First-principles data

crystal; symmetry; method; compression modulus [GPa]; measured
RbKBa5MgFe4W2O19; P63mc; r2SCAN; 100; -
Mo₂La₂O₉; P1; r2SCAN; 85; -
Tc₂HfO₆; C2/m; r2SCAN; 232; -
Ti3Zn2N; P4132; r2SCAN; 155; -
MnCrTiC; P4/nmm; r2SCAN; 107; -
Ca₆Si₂N; Fm-3m; r²SCAN+rVV10; 44; -
V₂NbC₂; R-3m; r2SCAN; 243; -
MgFe2Ir4Al; P4mm; r2SCAN; 220; -
Zr₄C₃N; R-3m; r2SCAN; 237; -
In₂NiO₄; Imma; r²SCAN+U; 168; -
Fe₆Hf₃H₈; I4₁/a; r2SCAN; 149; -
Ra₄RbB₃N₆; Im-3m; r2SCAN; 61; -
Hf₃GeO₈; I-42m; r2SCAN; 229; -
ScCoPdIn; P4/nmm; r2SCAN; 120; -
BiMoNb₅Sb; Pmm2; r2SCAN; 183; -
Sn₃Pd₁₁Ni₂; P4/mmm; PBEsol; 182; -
Ca3AsN; Pm-3m; r²SCAN+rVV10; 68; -
Ru₈VTi₂ScGe₃As; P4/mmm; r2SCAN; 239; -
Al₃ZnCo₄; Im-3m; r2SCAN; 197; -
K2Cu4Co2S5; I4/mmm; PBEsol; 56; -
FeNb₂; I4/mmm; r2SCAN; 171; -
ZrO2; Pbcn; r2SCAN; 143; ZrO2 (P21/c): bulk modulus = 187 GPa (single crystal, average of single-crystal elastic constants from Brillouin scattering)
SrGe2; P-3m1; r2SCAN; 52; -
Pd₂Se; Pnma; r2SCAN; 110; -
Be₂Co₂Sm; I4/mmm; r2SCAN; 107; -
Re₂RuO₆; P321; r2SCAN; 282; -
lautite (CuAsS); Pnma; r2SCAN; 76; -
Co₆V₅Sc₂Sb₇; I-4m2; PBEsol; 140; -
Li2BeF4; R-3; r²SCAN+rVV10; 56; -
Tb₄Fe₂Ni₂C₄H; P4₂/mmc; r2SCAN; 136; -
MgSiN₂; R-3m; PBEsol; 234; MgSiN2 (Pna21): bulk modulus = 184 GPa (powder)
PbIr4Te3; P63/mmc; r2SCAN; 155; -